Calculated properties

crystal, space group, theory, remark, result, experiment
tetragonal Sn (101) on monoclinic TaS3 (10-1), -, r²SCAN+rVV10, -, ideal work of separation 0.456 J/m²; minimum distance across the interface d_min 2.77 Å; CPD -0.848 eV, -
Fm-3m Au(111) on C2/m Ga4GeO8(20-1), -, r²SCAN+rVV10 with HSE06 band edges, this method failed a lab check: a barrier's change between two metals on one substrate, electron injection barrier -0.0543 eV; hole injection barrier 4.30 eV, -
rhombohedral LaAlO3 (10-14) grown on trigonal SiO2 (10-10), -, r²SCAN+rVV10 with HSE06 band edges, -, valence band offset (LaAlO3 relative to SiO2) 1.77 eV; conduction band offset (LaAlO3 relative to SiO2) -0.848 eV, the interface of SiO2 with LaAlO3: valence band offset = 2.5 eV (LaAlO3's edge is the higher)
Fm-3m PbTe(100) on Pm-3m PbTiO3(100), -, r²SCAN+rVV10 with HSE06 band edges, -, valence band offset (PbTe relative to PbTiO3) 2.11 eV; conduction band offset (PbTe relative to PbTiO3) -0.215 eV, -
fcc Pt (110) on cubic GaAs (110), -, r²SCAN+rVV10, this method failed a lab check: work of separation, ideal work of separation 2.86 J/m², -
Ag3O, P-31m, r²SCAN, -, volume per atom 15.2 Å³ per atom, volume = 15.16 Å³/atom (diffraction)
P21/m PbTi3O7(001) on P41212 TeO2(110), -, r²SCAN+rVV10, -, ideal work of separation 0.955 J/m²; minimum distance across the interface d_min 1.88 Å; interface dipole potential 0.469 eV, -
cubic LaSn3 (110)/tetragonal BaTiO3 (110), -, r²SCAN+rVV10 with HSE06 band edges, this method failed a lab check: a barrier's change between two metals on one substrate, electron injection barrier 0.0371 eV; hole injection barrier 3.25 eV, -
MgNi on amorphous ZrO2, -, r²SCAN with HSE06 band edges, a learned potential made the glass; doubtful, hole injection barrier 4.30 eV, -
tetragonal LaCuOSe (101) on cubic Si (100), -, r²SCAN+rVV10, -, minimum distance across the interface d_min 1.68 Å; interface dipole potential -1.01 eV, -
junction between Cd0.8125Zn0.1875Se and Zn0.125Cd0.5Mg0.375S0.4375Se0.25Te0.3125 (substrate: Zn0.25Cd0.75Se(001)), -, HSE06 + spin-orbit coupling, -, conduction band offset (Zn0.125Cd0.5Mg0.375S0.4375Se0.25Te0.3125 relative to Cd0.8125Zn0.1875Se) 0.529 eV; valence band offset (Cd0.8125Zn0.1875Se relative to Zn0.125Cd0.5Mg0.375S0.4375Se0.25Te0.3125) -0.0562 eV; theoretical band gap of Cd0.8125Zn0.1875Se 1.49 eV; theoretical band gap of Zn0.125Cd0.5Mg0.375S0.4375Se0.25Te0.3125 1.96 eV, -
rhombohedral BaNiF6 (11-20) grown on monoclinic HfO2 (11-1), -, r²SCAN+rVV10 with HSE06 band edges, -, valence band offset (BaNiF6 relative to HfO2) -2.68 eV; conduction band offset (BaNiF6 relative to HfO2) -4.37 eV, -